We ran r2SCAN meta-GGA on MnO [P-1] and found that its calculated electronic band gap is 0.85 eV. Measurements on MnO (Fm-3m) find a band gap of 3.6 eV (298 K).
When GaOCl [Pca21] is calculated with HSE06 hybrid DFT, the calculated electronic band gap is 4.37 eV.
When ordered Rb0.5Li0.5LuO2 [P-6m2] is calculated with r2SCANh, the calculated electronic band gap is 4.44 eV.
We ran HSE06 hybrid DFT on Hg3Te2At2 [I212121] and found that its calculated electronic band gap is 1.84 eV.
When SnMn4Se2 [I4/mmm] is calculated with HSE06 hybrid DFT, the calculated electronic band gap is 1.20 eV.
We ran HSE06 hybrid DFT on AlZnCsAs2 [I-4m2] and found that its calculated electronic band gap is 1.17 eV.
We ran r2SCAN meta-GGA on Al3Pt2La [Cmcm] and found that its calculated electronic band gap is 0.00 eV.
When La2SbO2 [I4/mmm] is calculated with HSE06 hybrid DFT, the calculated electronic band gap is 0.00 eV. In experiments on La2SbO2 (anti-ThCr2Si2 type tetragonal, I4/mmm), the band gap is 0.17 eV (film, optical absorption).